Computed values

Q: What does PBEsol+D3(BJ) give for rock-salt ZnO (ε_[111] = -1%, uniaxial)?
A: The volume is 9.5 Å³/atom.
In the lab, unstrained ZnO (P63mc) shows a volume of 11.90 Å³/atom (293 K, diffraction).

Task: estimate the vdW-DF2 result for Si9C7 in R3m (at 0.5 GPa) (remark: doubtful).
Answer: density of states within about 0.4 eV of the Fermi level 0.219 states/eV per atom

Q: What does DFT-PBEsol give for Hg2Sn2P3Sb in C2?
A: The formation energy is 0.05 eV/atom.

Q: What does optB88-vdW give for Sc2AuIn in P4/mmm?
A: The formation energy is -0.67 eV/atom.

Q: What does SevenNet-0 (machine-learned potential) give for Cs2InH4F in P4/mmm (remark: without LO-TO splitting)?
A: The highest zone-center phonon frequency is 1452 cm-1.

Task: estimate the DFT-HSE06 result for Nb2Ru7Co3 in Pm (remark: doubtful: it includes the strain energy of another functional's geometry).
Answer: formation energy 0.01 eV/atom

Q: What does GW (G0W0 from PBE) give for SiSn in P63mc?
A: The calculated band gap is 0.57 eV.

Q: What does PET-OMAD-S (machine-learned potential) give for GeHfO3 in Pm-3m (under 12 GPa)?
A: The volume is 12.6 Å³/atom.

Q: What does DFT-HSE06 give for Ni3AgInBi in P-6m2?
A: The lowest optical phonon at the zone centre (negative if imaginary) is -55.50 cm⁻¹.

Q: What does DFT-r2SCAN give for BaSrNi6 in R-3m?
A: The density of states within about 0.2 eV of the Fermi level is 0.853 states/eV per atom.

Q: What does HSE12 give for PNO2Br6 in C2/m?
A: The calculated band gap is 1.50 eV.

Q: What does PET-MAD-S 1.6 (machine-learned potential) give for MgPbSeTe in Pmm2?
A: The bulk modulus is 33 GPa.

Q: What does PBEsol+DMFT give for Ca2VO4 in I4/mmm?
A: The largest lasting moment of a d shell in the paramagnet is 0.626 μB, the largest instantaneous moment of a d shell is 1.572 μB and the mass enhancement of the quasiparticles is 1.974.

Q: What does PET-OMAD-S (machine-learned potential) give for ZnGaSnBi3 in Imm2?
A: The volume is 33.3 Å³/atom.

Q: What does LAK give for Ge7C in Pmm2 (under biaxial strain of +3% in the (010) plane)?
A: The density of states within about 0.2 eV of the Fermi level is 0.048 states/eV per atom.

Q: What does TASK give for O3-NaScO2 (strained +2.25% in shear between [0001] and [1-100])?
A: The calculated band gap is 5.29 eV.

Task: estimate the DFT-r2SCAN result for Sn3Zn4SeTe6 in C2/m.
Answer: density 6.503 g/cm³, mean distance to the nearest neighbour 2.817 Å, lattice constant a 13.45 Å, lattice constant b 5.991 Å, lattice constant c 9.328 Å and β of the conventional cell 96.31 °

Q: What does DFT-r2SCAN give for MnAu2Ag6 in P-1?
A: The density of states within about 0.2 eV of the Fermi level is 0.308 states/eV per atom, the spin polarisation near the Fermi level is -12.26 % and the largest spin moment on one atom is 4.277 μB.

Q: What does DFT-HSE06 give for Cs4Au2SbP in Amm2?
A: The calculated band gap is 1.57 eV.

Q: What does DFT-HSE06 give for CrMg6 in Fm-3m (remark: not the ground state)?
A: The net magnetic moment is 0.58 μB/atom.

Task: estimate the rev-vdW-DF2 result for NbS2 in P63mc.
Answer: volume 19.3 Å³/atom

Task: estimate the DFT-PBEsol result for Lu2TaNbN4O2 in Pm.
Answer: formation energy -1.94 eV/atom

Q: What does DFT-r2SCAN give for CaIr2In2 in I4/mmm (I4/mmm before relaxation)?
A: The formation energy is -0.41 eV/atom.

Q: What does DFT-PBEsol give for Ag3AuSb4Te4 in P-1 (P-1 ordering, 33% unlike pairs)?
A: The density of states within about 0.4 eV of the Fermi level is 0.305 states/eV per atom and the energy relative to the Cm order is 1.013 meV/atom.